Simulation summary

Within PBE, ordered Ta0.5Nb0.5C [P-6m2] (uniaxial strain ∥ [11-20]: +3%, transverse dimensions constant) is found to have a density of states within about 0.2 eV of the Fermi level of 0.463 states/eV per atom, a mean Fermi velocity of 5.853 10⁵ m/s and a uniaxial stress, positive in tension of 9.000 GPa.

AgAu2Sn [F-43m] was studied in revTPSS, where its density of states within about 0.2 eV of the Fermi level equals 0.261 states/eV per atom and its mean Fermi velocity equals 9.673 10⁵ m/s.

S2SnZn [P4mm] (under 1 GPa pressure) was studied in SCAN (remark: doubtful), where its density of states within about 0.2 eV of the Fermi level equals 0.134 states/eV per atom.

TaTiCo6 [P-6m2] was studied in TPSS, where its density of states within about 0.2 eV of the Fermi level equals 1.027 states/eV per atom.

NiPdSi2 [P21/m] was studied in RPBE, where its density of states within about 0.2 eV of the Fermi level equals 0.354 states/eV per atom.

Within r2SCAN, CoNiRuTa [F-43m] is found to have a density of states within about 0.2 eV of the Fermi level of 0.941 states/eV per atom, a mean Fermi velocity of 1.985 10⁵ m/s, a spin polarisation near the Fermi level of -52.05 % and a largest spin moment on one atom of 1.995 μB.

Within RPBE, B2 ruthenium monoaluminide [Pm-3m] is found to have a density of states within about 0.2 eV of the Fermi level of 0.826 states/eV per atom, a mean Fermi velocity of 5.367 10⁵ m/s, a shear modulus (Hill average) of 104.2 GPa, a Young's modulus (Hill average) of 265.6 GPa, an elastic constant C11 of 306.5 GPa and an elastic constant C12 of 141.4 GPa. Measurements on RuAl (Pm-3m) find a shear modulus of 106 GPa (polycrystal, experimental column of Table 8) and a Young's modulus of 267 GPa (B2).

Within PBEsol, WTiO4 [P-4m2] is found to have a density of states within about 0.2 eV of the Fermi level of 1.071 states/eV per atom, a spin polarisation near the Fermi level of 32.21 % and a largest spin moment on one atom of 0.395 μB.